First-principles data

crystal, space group, case, method, remark, result, experiment
wurtzite AlN with 8.33% Ca and 8.33% Hf on the cation sublattice, -, "(0001) film, +1% epitaxial strain, one Al40Ca4Hf4N48 SQS supercell", DFT (PBEsol), not checked against measurements, unit-cell parameter a 3.243 Å; c lattice parameter 4.999 Å, -
wurtzite GaN with 4.17% Sr and 4.17% Sn on the cation sublattice, -, "fully relaxed, single Ga44Sr2Sn2N48 SQS", DFT (r2SCAN), not checked against measurements, unit-cell parameter a 3.229 Å; c lattice parameter 5.243 Å, -
layered hexagonal polymorph of Al0.75Sc0.25N (kept unbuckled) with beryllium on 12.5% of the metal sites and 4.17% of the nitrogen sites vacant for charge balance, -, "fully relaxed, single Al30Sc12Be6N46 SQS", DFT (LDA), not checked against measurements, unit-cell parameter a 3.350 Å; c lattice parameter 4.168 Å, -
layered hexagonal (held flat) Al0.83Sc0.17N with compensating vacancies on 2.08% of the cation sites and compensating vacancies on 2.08% of the N sites, -, "fully relaxed, single Al39Sc8N47 SQS", DFT (r2SCAN), -, unit-cell parameter a 3.356 Å; c lattice parameter 4.250 Å, -
"Al,Ga-codoped polar orthorhombic (Pca2_1) ZrO2 with Al on 3.12% and Ga on 3.12% of the cation sites and compensating vacancies on 1.56% of the O sites", -, "fully relaxed, single Zr30AlGaO63 SQS", r2SCAN+rVV10, not checked against measurements, unit-cell parameter a 5.260 Å; lattice parameter b 5.047 Å; c lattice parameter 5.074 Å, -
NiLaAsO, "P4/nmm, tetragonal", -, DFT (r2SCAN), -, a-axis lattice constant 4.101 Å; unit-cell parameter c 8.291 Å, "a = 4.123, c = 8.188 Å (powder, X-ray diffraction)"
TiO2 in the rutile structure with Al on 2 of the Ti sites and 1 O site left vacant in 16 formula units, -, "lowest-energy arrangement considered, +2% biaxial epitaxial strain, (101) film, SG P1, axes as in ideal rutile", r2SCAN+rVV10, not checked against measurements; the rutile cell can't hold a distortion that may lower it; for one orientation of the dopants, cell parameter a 4.619 Å; b 4.660 Å; unit cell parameter c 2.929 Å; Vf.u. 31.50 Å³; maximum angular distortion of the unit cell from 90° 1.7 deg, -
16-formula-unit anatase TiO2 supercell with 1 Zr substituted for Ti, -, "relaxed to zero stress, P-4m2 symmetry, referred to the ideal anatase cell with a ≤ b", r2SCAN+rVV10, not checked against measurements, cell parameter a 3.789 Å; b 3.789 Å; unit cell parameter c 9.614 Å; Vf.u. 34.50 Å³, -
zinc-blende-type AlN alloyed with In at a cation fraction of 8.33%, -, "fully relaxed, single Al44In4N48 SQS", DFT (r2SCAN), not checked against measurements, unit-cell parameter a 4.420 Å, -
"Zn,O-codoped wurtzite AlN with 2.08% of the cation sites occupied by Zn and 2.08% of the anion sites by O", -, "fully relaxed, single Al47ZnN47O SQS", DFT (r2SCAN), not checked against measurements, unit-cell parameter a 3.110 Å; c lattice parameter 4.984 Å, -
B-doped rocksalt Al0.67Sc0.33N with 12.5% of the cation sites substituted, -, "fully relaxed, single Al26Sc16B6N48 SQS", DFT (LDA), not checked against measurements, unit-cell parameter a 4.188 Å, -
wurtzite Al0.67Sc0.33N with 8.33% Y on the cation sublattice, -, "(0001) film, -1% epitaxial strain, one Al28Sc16Y4N48 SQS supercell", DFT (PBEsol), not checked against measurements, unit-cell parameter a 3.300 Å; c lattice parameter 5.063 Å, -
"h-BN-like GaN with 41.7% Sc substitution on the cation sublattice, layers constrained to be planar", -, "-1% biaxial strain relative to the wurtzite phase's (0001) plane, one Ga28Sc20N48 SQS cell", DFT (LDA), not checked against measurements, unit-cell parameter a 3.270 Å; c lattice parameter 4.771 Å, -
hexagonal Laves phase Os2Y, -, -, DFT (r2SCAN), -, a-axis lattice constant 5.276 Å; unit-cell parameter c 8.898 Å, "a = 5.307, c = 8.786 Å (MgZn2 type (C14))"
polar orthorhombic Hf0.5Zr0.5O2 (space group 29) with a cation-site Ce fraction of 12.5%, -, "(111) film, 0% epitaxial strain, one Hf14Zr14Ce4O64 SQS supercell", DFT (r2SCAN), not checked against measurements, unit-cell parameter a 5.300 Å; lattice parameter b 5.110 Å; c lattice parameter 5.143 Å, -
"Hf,C-codoped wurtzite Al0.75Sc0.25N with 4.17% of the cation sites occupied by Hf and 4.17% of the anion sites by C", -, "fully relaxed, single Al34Sc12Hf2C2N46 SQS", DFT (r2SCAN), not checked against measurements, unit-cell parameter a 3.258 Å; c lattice parameter 4.996 Å, -
"h-BN-like AlN with 8.33% Lu substitution on the cation sublattice, layers constrained to be planar", -, "-3% biaxial strain relative to the wurtzite phase's (0001) plane, one Al44Lu4N48 SQS cell", DFT (r2SCAN), not checked against measurements, unit-cell parameter a 3.066 Å; c lattice parameter 4.784 Å, -
wurtzite GaN with 16.7% Mg and 16.7% Hf on the cation sublattice, -, "fully relaxed, single Ga32Mg8Hf8N48 SQS", hybrid DFT (HSE06), not checked against measurements, unit-cell parameter a 3.287 Å; c lattice parameter 5.214 Å, -
"h-BN-like AlN with 4.17% B substitution on the cation sublattice, layers constrained to be planar", -, "-1% biaxial strain relative to the wurtzite phase's (0001) plane, one Al46B2N48 SQS cell", DFT (PBEsol), not checked against measurements, unit-cell parameter a 3.060 Å; c lattice parameter 4.552 Å, -
"Sc-doped GaN in the planar-constrained layered hexagonal phase (16.7% cation substitution, dopants sequentially filling neighboring (0001) planes)", -, fully relaxed Ga40Sc8N48 supercell, DFT (PBEsol), -, unit-cell parameter a 3.396 Å; c lattice parameter 4.562 Å, -
wurtzite ZnO with 16.7% Li and 16.7% In on the cation sublattice, -, "fully relaxed, single Zn32Li8In8O48 SQS", r2SCAN+rVV10, not checked against measurements, unit-cell parameter a 3.285 Å; c lattice parameter 5.126 Å, -
TiO2 in the rutile structure with Gd on 2 of the Ti sites and 1 O site left vacant in 12 formula units, -, "most stable configuration found, cell and ions fully relaxed, P1 symmetry, ideal rutile axes (a ≤ b)", DFT (PBEsol), not checked against measurements; the rutile cell is partly reconstructed; the rutile cell can't hold a distortion that may lower it, cell parameter a 4.674 Å; b 4.691 Å; unit cell parameter c 3.089 Å; Vf.u. 33.73 Å³; maximum angular distortion of the unit cell from 90° 5.0 deg, -
RP-structured Ca3Hf2O7, -, "(001) film at +2% biaxial strain, space group Cmc21, the ideal Ruddlesden-Popper cell's axes a ≤ b", DFT (LDA), not checked against measurements, cell parameter a 4.045 Å; b 4.045 Å; unit cell parameter c 19.181 Å; Vf.u. 156.91 Å³; mean angle subtended at a shared anion by adjacent octahedral cations 147.5 deg, -
"Hf,C-codoped wurtzite Al0.67Sc0.33N with 2.08% of the cation sites occupied by Hf and 2.08% of the anion sites by C", -, "fully relaxed, single Al31Sc16HfCN47 SQS", DFT (r2SCAN), not checked against measurements, unit-cell parameter a 3.285 Å; c lattice parameter 4.991 Å, -
LiPt7, Fm-3m, -, RPBE, -, a-axis lattice constant 7.9043 Å, a = 7.725 Å (diffraction)
perovskite (SrTiO3)_4 containing 1 substitutional Zr at Ti positions, -, "(111) film clamped to the lattice of SrRuO3, space group P1, pseudocubic axes a ≤ b ≤ c", r2SCAN+rVV10, not checked against measurements; for one orientation of the dopants, cell parameter a 3.916 Å; b 3.924 Å; unit cell parameter c 3.962 Å; Vf.u. 60.87 Å³; mean angle subtended at a shared anion by adjacent octahedral cations 167.0 deg; maximum angular distortion of the unit cell from 90° 1.0 deg, -
polar orthorhombic (Pca21) HfO2 with Nd on 6.25% of the cation sites and compensating vacancies on 1.56% of the O sites, -, "(001) film at -2% biaxial strain, one quasi-random Hf30Nd2O63 cell", DFT (PBEsol), not checked against measurements, unit-cell parameter a 5.149 Å; lattice parameter b 4.940 Å; c lattice parameter 5.151 Å, -
wurtzite AlN with 4.17% Sr and 4.17% Ti on the cation sublattice, -, "fully relaxed, single Al44Sr2Ti2N48 SQS", r2SCAN+rVV10, not checked against measurements, unit-cell parameter a 3.149 Å; c lattice parameter 5.015 Å, -
"h-BN-like Al0.75Sc0.25N with 8.33% Y substitution on the cation sublattice, layers constrained to be planar", -, "-2% biaxial strain relative to the wurtzite phase's (0001) plane, one Al32Sc12Y4N48 SQS cell", DFT (r2SCAN), not checked against measurements, unit-cell parameter a 3.221 Å; c lattice parameter 4.729 Å, -
rock salt ZnO with Mg on 75% of the cation sites, -, "stress-free, one quasi-random Mg36Zn12O48 cell", r2SCAN+rVV10, not checked against measurements, unit-cell parameter a 4.211 Å, -
"o-HfO2 (Pca2₁, polar)", -, (011) thin film under +2% biaxial strain, DFT (r2SCAN), not checked against measurements, unit-cell parameter a 5.352 Å; lattice parameter b 5.037 Å; c lattice parameter 5.080 Å, -
the 180° domain wall on (010) in polar orthorhombic (Pca21) Hf0.375Zr0.625O2, -, "with the tetragonal pattern reversed and the polar layers in register, which is locally Pbca, one random arrangement of 168 sites", r2SCAN+rVV10, -, monodomain lattice parameter a 5.255 Å; lattice constant b (of a single domain) 5.045 Å; unit-cell parameter c in the single-domain state 5.068 Å, -